PET-OMat-S (machine-learned potential) predicts that a (010) slab of SnGe3Se2Te2 (Cm, #8) (10.3 Å film) has an E_surf of 0.29 J/m2.
DFT-LDA gives a neutral S interstitial in W2SSe3 (Pmn21, #31) (24-atom cell) a calculated maximum gap around the Fermi energy of 0.640 eV and a calculated energy gap between occupied and unoccupied states of 0.640 eV.
PET-OMat-S (machine-learned potential) gives a neutral As antisite on the In site in GaInPAs (R3m, #160) (under -0.75% of biaxial strain in the (0001) plane (on the ordered crystal's own axes), 28-atom cell, from the pure elements) a defect formation enthalpy ΔHf of 1.58 eV.
r2SCAN+D3(BJ) gives an ultrathin sheet of Sb4S3Se3 (Pmn21, #31) (1 layer) a cleaving energy of 0.49 J/m2.
r2SCAN meta-GGA gives a neutral Te interstitial in antifluorite sodium telluride (24-atom cell, Te-rich) (remark: doubtful: it includes the strain energy of another functional's geometry) a defect formation enthalpy ΔHf of 1.29 eV.
DFT (PBEsol) predicts that GaRu2P (P21, #4) has an incompressibility of 198 GPa.
SCAN predicts that N substituting for O (next to 1 Cr and 2 Nb) in CrNbO4 (I-4m2) (25% N) has an average DOS within approximately ±0.4 eV of the Fermi level of 0.124 states/eV per atom, a near-EF spin polarization of 99.96 %, a total magnetic moment per cell of 2 μB and a largest atomic spin magnetic moment of 2.193 μB.
r2SCAN meta-GGA predicts that PbInPt5 (P4/mmm, #123) has an average DOS within approximately ±0.4 eV of the Fermi level of 0.453 states/eV per atom.
DFT (PBE) predicts that La2LuScO6 (P3m1) has a Γ-point frequency of the computational cell's topmost phonon branch of 620.7 cm-1.
PW91 predicts that a P atom occupying a Si lattice site (site 7 of 7) in GeSi7C8 (P3m1, #156) (4.76% P) (remark: doubtful) has a calculated maximum gap around the Fermi energy of 1.972 eV.
HSE06@PBE predicts that the (110) surface of Li3Sb (Fm-3m) (9.2 Å film) has a calculated min. direct gap of 1.399 eV. When Li3Sb (Fm-3m) is measured, the smallest direct gap is 3.1 eV (film, optical).
DFT-LDA predicts that a (110)-oriented slab of titanium dioxide (TiO2) (about 13 Å thick, with S for the outermost O) has a mean nearest-neighbor separation of 1.931 angstrom, a separation of the outermost nuclei along the surface normal of 13.67 angstrom and a distance from a substituted site to the nearest host atom in the film of 2.336 angstrom.